When Cu2 S4 Si1 (I-42m, tetragonal) is calculated with SOGGA, the volume is 18 Å³/atom.
When Cu1 P2 U1 (P4/nmm, tetragonal) is calculated with DFT (PBEsol), the volume is 16 Å³/atom.
We ran PET-MAD-S 1.6 (machine-learned potential) on Ba1 F1 In1 Si1 (P4/nmm, tetragonal) and found that its volume is 24 Å³/atom.
We ran r²SCAN-L on Al1 Ga1 In1 Sb3 (I4mm, tetragonal) and found that its volume is 27 Å³/atom.
We ran r²SCAN+rVV10 on MoSe2 (R-3m) and found that its volume is 20 Å³/atom.
When C$_{26}$H$_{10}$F$_2$N$_4$S$_2$ (P-1, triclinic) (under an applied pressure of 3 GPa) is calculated with rVV10 (remark: doubtful: the cell isn't fully relaxed), the volume is 10 Å³/atom. As measured, C26H10F2N4S2 (P-1) at ambient pressure has a volume of 11.63 Å³/atom (298 K, diffraction).
We ran DFT (LDA) on HgPb2ZnSeTe3 (Pmm2) and found that its volume is 35 Å³/atom.
When N2 Ni1 O1 Sr3 (P4/mmm, tetragonal) (+0.75% (001) biaxial strain) is calculated with DFT (r2SCAN), the volume is 18 Å³/atom.
When Nb1 Ni4 Pd2 Zn1 (P-4m2, tetragonal) is calculated with MACE-MPA-0 (machine-learned potential), the volume is 13 Å³/atom.
When As2 Mo2 P1 (Amm2, orthorhombic) is calculated with MACE-MPA-0 (machine-learned potential), the volume is 17 Å³/atom.
When Ag1 Cu1 Sn1 (R-3m, rhombohedral) is calculated with PET-OMat-S (machine-learned potential), the volume is 20 Å³/atom.
We ran SCAN on CsGeBi (P63mc) and found that its volume is 39 Å³/atom.